Simulation summary

Crystal	Symmetry	System	Theory	Result	experimental value
Cr2Te3	P-31c	-	r2SCAN	density 6.28 g/cm^3; ΔE vs. competing phases -8 meV per atom; cohesive energy E_c 3.22 eV per atom; electronic density of states at the Fermi level N(E_F) 0.23 per eV per atom	density = 7 g/cm³
rubidium calcium indium iodide RbCa₂InI₆	Pmn2₁	-	r²SCAN+rVV10	ΔH_f -1.54 eV per atom	-
Zn2Cr4SeS7	R3m	-	r2SCAN	ΔH_f -1.04 eV per atom	-
D022 vanadium trialuminide	I4/mmm	-	r2SCAN	shear modulus G 111 GPa; E 260 GPa	-
CsB2F7	C2	-	PBE	ΔH_f -2.94 eV per atom	-
Al₂SiO₂N₂	R3m	-	r2SCAN	density 3.85 g/cm^3; ΔE vs. competing phases 133 meV per atom; cohesive energy E_c 6.05 eV per atom	Al2SiO2N2 (phase not stated): density = 3.1 g/cm³
potassium scandium oxide KScO₂	R3̄m	-	r2SCAN	density 3.53 g/cm^3; ΔE vs. competing phases -108 meV per atom; cohesive energy E_c 5.66 eV per atom	density = 3.46 g/cm³ (α-NaFeO2 type, powder)
thallium cadmium fluoride	Pm3̄m	-	r2SCAN	density 7.24 g/cm^3; ΔE vs. competing phases 8 meV per atom; cohesive energy E_c 3.41 eV per atom	density = 7.309 g/cm³ (perovskite (cubic), 298 K, X-ray)
Be₂ScAlSi₂O₁₀H₂	Pc	spin-unpolarized	r²SCAN+rVV10	ΔH_f -2.89 eV per atom	-
FeCo3CuAl3	R-3m	-	r2SCAN	net magnetic moment μ 0.72 μB/atom	-
Na2ZnSnS4	I-4	compare: mixture	RPBE against the same mixture	RPBE formation energy with respect to the mixture of competing phases -24 meV per atom	-
potassium copper molybdenum fluoride K₂CuMoF₆	P2₁/c	-	r²SCAN+U	density 3.82 g/cm^3; ΔE vs. competing phases 86 meV per atom	-
Li2SiTeO6	Pnn2	-	r²SCAN+rVV10	shear modulus G 99 GPa; E 243 GPa	-
ZnHf₄C₂N	R3̄m	-	r2SCAN	net magnetic moment μ 0.00 μB/atom	-
thallium zinc telluride Tl₄ZnTe₃	Iba2	-	r²SCAN+rVV10	net magnetic moment μ 0.00 μB/atom	-
calcium aluminum silicide CaAl₂Si₂	P3̄m1	-	PBE	average volume per atom 21.2 Å³/atom	volume = 21.11 Å³/atom (diffraction)